Simulation summary

r2SCAN predicts that La2AgIn3 in P3m1 (at 1.5 GPa) has a volume of 27.2 Å³ per atom. r2SCAN predicts that CsRbCaH4 in I4mm has a volume of 22.4 Å³ per atom. BEEF-vdW gives FeC2N2S2 in C2/m (remark: not the ground state) a volume of 18.1 Å³ per atom. When FeC2N2S2 (C2/m) is measured, the volume is 16.92 Å³/atom (10 K, diffraction). MACE-MPA-0 (machine-learned potential) gives Mg2Sn4S5Se in Pmm2 a volume of 23.4 Å³ per atom. r2SCAN gives BaSrTiTe2Se2 in P21 a volume of 34.7 Å³ per atom. r2SCAN gives alpha-GeTe in R3m (+1% uniaxial strain along [11-20]) a volume of 28.0 Å³ per atom. Experimentally, unstrained GeTe (Fm-3m) has a volume of 26.81 Å³/atom (diffraction). HSE06+D3(BJ) gives Zr2PbAsTe2 in P-4m2 a volume of 22.4 Å³ per atom. rev-vdW-DF2 predicts that kesterite-type Cu2ZnGeS4 has a volume of 19.1 Å³ per atom. PBEsol gives MgS in P63mc a volume of 22.6 Å³ per atom. Experimentally, MgS (Fm-3m) has a volume of 17.61 Å³/atom (diffraction). SCAN gives LiNbOsSn in F-43m a volume of 15.6 Å³ per atom. HSE06+D3(BJ) gives H2AlCl5 in P1 a volume of 23.4 Å³ per atom. r2SCAN gives IrPdGeSi in Pmn21 a volume of 15.1 Å³ per atom. TM predicts that IrB in P4/nmm has a volume of 10.5 Å³ per atom. PBEsol+D3(BJ) gives GaAlSeS in P3m1 (-1% biaxial strain in the (0001) plane) a volume of 21.7 Å³ per atom. HSE06 gives NiSn2 in Fm-3m a volume of 19.9 Å³ per atom. r²SCAN+SOC predicts that HgScAu2Si2 in P-6m2 (+3% biaxial strain in the (0001) plane) has a volume of 18.8 Å³ per atom. TM gives MgZrIrIn in F-43m (-1.5% uniaxial strain along [110]) a volume of 17.6 Å³ per atom. MACE-MPA-0 (machine-learned potential) gives Ca2SbAu in I4/mmm a volume of 26.8 Å³ per atom. HISS+SOC predicts that Hg4S3Te in R3m has a volume of 27.3 Å³ per atom. WC predicts that CdSc2Ag in P4/mmm has a volume of 20.0 Å³ per atom. LDA predicts that Ga3AlP2As2 in Pmm2 (at 1.5 GPa) has a volume of 20.6 Å³ per atom. r2SCAN gives WZrSi2 in P21/m a volume of 15.8 Å³ per atom. HSE06 predicts that MgCd2HgTe4 in P-42m (at 3 GPa) has a volume of 32.7 Å³ per atom. PBEsol predicts that Mg2CdAu3Zn2 in Immm has a volume of 16.9 Å³ per atom.